Calculated properties

When Zn2Mo3O8 (P63mc) (cell and ions relaxed in r2SCAN+U) is calculated with TASK, the computed band gap is 2.08 eV. In experiments on it, the band gap is 1.75 eV (polar hexagonal A2Mo3O8 (kamiokite type), single crystal, optical transmittance). When Na2CdSnS4 (C2) (on the r2SCAN+rVV10 structure) is calculated with LC-ωPBE, the computed band gap is 7.91 eV. When calcium fluoride (CaF2) (Fm-3m) (at the r²SCAN equilibrium geometry) is calculated with G₀W₀@r2SCAN, the computed band gap is 11.55 eV. In experiments on it, the band gap is 11.8 eV. We ran LAK on beryllium telluride (BeTe) (F-43m) and found that its computed band gap is 2.62 eV. In experiments on it, the band gap is 2.8 eV (zinc blende, 300 K, indirect, optical reflection). When perovskite gadolinium scandate is calculated with HSE06+D3, the computed band gap is 6.26 eV. When cesium dihydrogen phosphate (CsH2PO4) (P21/m) is calculated with HSE, the computed band gap is 6.91 eV. We ran LAK on RbSn2Br5 (I4/mcm) and found that its computed band gap is 2.86 eV. Experiment gives it an optical gap of 3.2 eV (powder, optical spectroscopy). We ran BLYP on chalcopyrite zinc tin phosphide and found that its computed band gap is 0.28 eV. In experiments on it, the band gap is 1.45 eV (chalcopyrite).